VN in P-6m2, #187, at the lattice parameters of WN
functional: revPBE
remark: doubtful
electronic DOS in a window of about ±0.2 eV centered on the Fermi energy: 0.133 states/eV per atom

Ga2AlSbAs2 in Imm2, #44
functional: GW (G0W0 from PBEsol)
calculated Eg: 1.2 eV

MnBi in P63/mmc, #194, magnetic moments reversed on every other (10-10) plane
functional: PBE
electronic DOS in a window of about ±0.4 eV centered on the Fermi energy: 0.785 states/eV per atom
largest local spin magnetic moment μ_spin: 3.320 Bohr magnetons
energy referenced to the solution from a ferromagnetic initial guess: 151.1 meV per Mn atom
experimental value: MnBi (P63/mmc): ordered moment 3.5 μB (single crystal, for Mn, 300 K, single-crystal neutron diffraction)

tetragonal SrZrO3 in I4/mcm, #140, +1.6% [001] uniaxial strain
functional: PBE
cell length a: 5.790 Å
lattice parameter c: 8.538 Å
calculated density: 5.265 g/cm3
mean distance to the closest neighbouring atom: 2.218 Å
minimum first-shell coordination distance d_min of Sr: 2.648 Å
d_max from Sr to its first coordination shell: 2.895 Å
experimental value: unstrained SrZrO3 (tetragonal perovskite, I4/mcm): density 5.3 g/cm³ (1173 K, theoretical density); unstrained SrZrO3 (tetragonal, I4/mcm): a = 5.85, c = 8.295 Å (high-temperature form, above 900 C)

Ga2Al2As3Bi in Pm, #6
functional: PET-MAD-S 1.6+D3(BJ) (machine-learned potential)
volume per atom: 25 Å³ per atom

AuNi2 in I4/mmm, #139, magnetic moments reversed on every other (110) plane
functional: LAK
remark: doubtful
electronic DOS in a window of about ±0.4 eV centered on the Fermi energy: 0.968 states/eV per atom

LiPd in P-6m2, #187, biaxially strained by +3% in the (10-10) plane, cell otherwise fixed
functional: PBEsol
lowest ω_opt(Γ) (< 0 if imaginary): 162.5 cm-1

BaCdPF in P4/nmm, #129, biaxially strained by +4.5% in the (001) plane, cell otherwise fixed
functional: LDA
mean distance to the closest neighbouring atom: 2.675 Å
minimum first-shell coordination distance d_min of Cd: 2.714 Å
d_max from Cd to its first coordination shell: 3.143 Å

SnTi3CGe3 in Cm, #8
functional: SCAN
electronic DOS in a window of about ±0.2 eV centered on the Fermi energy: 0.525 states/eV per atom

MgZn2O3 in P3m1, #156, pressurized to 16 GPa
functional: PBEsol
volume per atom: 11 Å³ per atom

Li2TaNbO6 in Amm2, #38, pressurized to 20 GPa
functional: PBE0@PBE
calculated Eg: 6.0 eV

ordered MoS1.5Te0.5 in P3m1, #156, biaxially strained by -4.5% in the (0001) plane, cell otherwise fixed
functional: PBE+D3(BJ)
strain energy: 68.43 meV/atom
average in-plane normal stress (+ tensile, − compressive): -14.10 GPa

PtFe in R-3m
functional: PBEsol
volume per atom: 14 Å³ per atom
experimental value: PtFe (P4/mmm): volume 13.80 Å³/atom (diffraction)

ordered WSe1.5Te0.5 in P3m1, #156, -2% [11-20] uniaxial strain
functional: optB88-vdW
volume per atom: 23 Å³ per atom

SrCaZr2O6 in P4/mmm, #123
functional: LAK
electron effective mass m*: 0.54 m_e

Sc2PtZn in Fm-3m, #225
functional: PBE
remark: without LO-TO splitting
maximum zone-center phonon frequency (no LO-TO splitting): 229 cm-1